Simulation summary

HfZrSn4S8Se4 in P1, neutral S vacancy (site 8 of 8), 36-atom cell by DFT-PBE => calculated widest band gap in the vicinity of the Fermi level 0.481 eV, calculated highest occupied to lowest unoccupied eigenvalue gap 0.481 eV
In$_{3}$GaSe$_{4}$ in P3m1 by HSE06@PBE => calculated widest band gap in the vicinity of the Fermi level 1.003 eV, calculated highest occupied to lowest unoccupied eigenvalue gap 1.003 eV
beta-AlH$_{3}$ by HSE06@PBE => calculated widest band gap in the vicinity of the Fermi level 4.142 eV, calculated highest occupied to lowest unoccupied eigenvalue gap 4.142 eV [experiment: AlH3 (R-3c): optical gap 3.72 eV (powder, UV-vis diffuse reflectance absorption edge)]
W2Mo2SSe7 in Pm by HSE06@PBE => calculated widest band gap in the vicinity of the Fermi level 1.315 eV, calculated highest occupied to lowest unoccupied eigenvalue gap 1.315 eV